full-Heusler YPd2Sn by PBEsol => V/N 18.7 Å^3/atom; vs measured: volume 18.96 Å³/atom (diffraction)
KMgAsO4 [P63, no. 173] by r2SCAN (remark: without LO-TO splitting) => highest Γ-point phonon frequency 927 cm⁻¹
TaNbB4 [P6/mmm, no. 191], (10-12) face by r2SCAN => work function Φ 4.36 eV
Cd2SiTe4 [Pc] by r2SCAN+rVV10 => D_calc 5.59 g/cm³, signed distance to the hull of all other phases (positive above) 0 meV per atom, cohesive energy (E_coh) 2.83 eV atom⁻¹
MnNiAs [P-62m, no. 189] by r2SCAN => G-modulus 52 GPa, Young's modulus of elasticity 136 GPa
Tl3Au5S4 [R-3m, no. 166] by HSE06 => calculated electronic band gap 0.89 eV
chalcopyrite CuInSe2 [I-42d, no. 122] by r2SCAN => calculated electronic band gap 0.00 eV; vs measured: band gap 1.0 eV
Ba(IO3)2 [Cc] by r2SCAN+rVV10 => G-modulus 19 GPa, Young's modulus of elasticity 48 GPa